First-principles data

Formula  Space group  System  Theory  Remark  Result  measured
BaAuGa2  -  (11-20) film, about 9 Å thick (on the ordered crystal's own axes), with In for the outermost Ga  GGA-PBEsol  -  DOS near EF (about ±0.2 eV) 0.626 states/eV per atom  -
ScZr8  -  (10-10) film, about 7 Å thick ({11-20} on the underlying hexagonal axes), with Ta for the outermost Zr  GGA-PBEsol  -  DOS near EF (about ±0.2 eV) 1.889 states/eV per atom  -
scandium copper silicide (ScCu2Si)  Cmcm  (001) slab, thickness t = 9.5 Å  HISS  -  DOS near EF (about ±0.2 eV) 0.158 states/eV per atom  -
CaBi  -  (10-10) film, about 13 Å thick  r²SCAN  doubtful  DOS near EF (about ±0.2 eV) 0.227 states/eV per atom  -
Ni3Te2Se4  C2/m  (110) slab, thickness t = 7.2 Å  GGA-PBEsol  -  DOS near EF (about ±0.2 eV) 0.577 states/eV per atom  -
In-Sn compound In5Sn  R32  -  GGA-PBEsol  -  DOS near EF (about ±0.2 eV) 0.498 states/eV per atom  -
ZrMnGe  -  (001) film, about 14 Å thick (on the ordered crystal's own axes), with Ti for the outermost Zr  HSEsol  -  DOS near EF (about ±0.2 eV) 0.318 states/eV per atom  -
copper bismuth sulfide (Cu3BiS4)  Pmn2_1  (110) slab, thickness t = 9.9 Å  GGA-PBEsol  -  DOS near EF (about ±0.2 eV) 0.668 states/eV per atom  -
Ca2YAg  P4mm  (110) surface, 12.9 Å film  r²SCAN  doubtful  DOS near EF (about ±0.2 eV) 0.997 states/eV per atom  -
Ag-Sn compound Ag3Sn  P6_3/mmc  -  rev-vdW-DF2  -  DOS near EF (about ±0.2 eV) 0.275 states/eV per atom  -
Y-Ni-Al compound YNiAl3  Pnma  (010) slab, thickness t = 8.0 Å  r²SCAN  -  DOS near EF (about ±0.2 eV) 0.516 states/eV per atom  -
Pt-Ag compound Pt3Ag2  -  (0001) slab, thickness ≈ 12 Å, Ni substituted for the outermost Pt  PBEsol+SOC  -  DOS near EF (about ±0.2 eV) 1.546 states/eV per atom; highest spin magnetic moment among all atomic sites 0.581 Bohr magnetons; largest orbital moment magnitude on any atom 0.083 Bohr magnetons  -
Rh-Co-Ni compound Rh4CoNi5  C2/m  (100) slab, thickness t = 19.1 Å  r2SCAN+rVV10  -  DOS near EF (about ±0.2 eV) 0.896 states/eV per atom; spin polarization ratio near the Fermi energy -56.00 %; highest spin magnetic moment among all atomic sites 2.217 Bohr magnetons  -
Ti2Nb2CN3  P4mm  (110) surface, 4.3 Å film  N12  -  DOS near EF (about ±0.2 eV) 0.647 states/eV per atom  -
titanium fluoride (TiF)  R-3m  two-dimensional (2D) nanosheet, 4-layer  HISS  -  DOS near EF (about ±0.2 eV) 0.238 states/eV per atom  -
Nb-Cr compound NbCr  Pm-3m  -  LDA  -  DOS near EF (about ±0.2 eV) 0.833 states/eV per atom; ⟨vF⟩ 5.658 10⁵ m/s  -
Ta-W compound TaW2  C2/m  -  r²SCAN  -  DOS near EF (about ±0.2 eV) 0.408 states/eV per atom  -
WMo2O6  P42/mnm  (001) surface, 12.1 Å film  r²SCAN  -  DOS near EF (about ±0.2 eV) 0.363 states/eV per atom  -
Ca-Mg-Zn compound CaMg3Zn  P2_1/m  (010) slab, thickness t = 4.3 Å  HSE  doubtful  DOS near EF (about ±0.2 eV) 0.618 states/eV per atom  -
L12 CrPt3  Pm-3m  -  HISS  -  DOS near EF (about ±0.2 eV) 0.760 states/eV per atom; spin polarization ratio near the Fermi energy 55.35 %; highest spin magnetic moment among all atomic sites 3.599 Bohr magnetons  ordered moment = 2.88 μB (for Cr, polarized neutron diffraction)
Sr-La compound SrLa2  P-3m1  (10-10) slab, thickness t = 9.8 Å  GGA-PBEsol  doubtful  DOS near EF (about ±0.2 eV) 1.607 states/eV per atom  -
Ti-Ta-Ir compound Ti2TaIr  P4/mmm  -  HSE  -  DOS near EF (about ±0.2 eV) 0.514 states/eV per atom; ⟨vF⟩ 5.568 10⁵ m/s  -
TaPtZn2  P4mm  -  vdW-DF3-opt1  -  DOS near EF (about ±0.2 eV) 0.333 states/eV per atom; ⟨vF⟩ 5.364 10⁵ m/s  -
Pt-Cu compound Pt5Cu  C2/m  -  HSEsol  -  DOS near EF (about ±0.2 eV) 0.742 states/eV per atom  -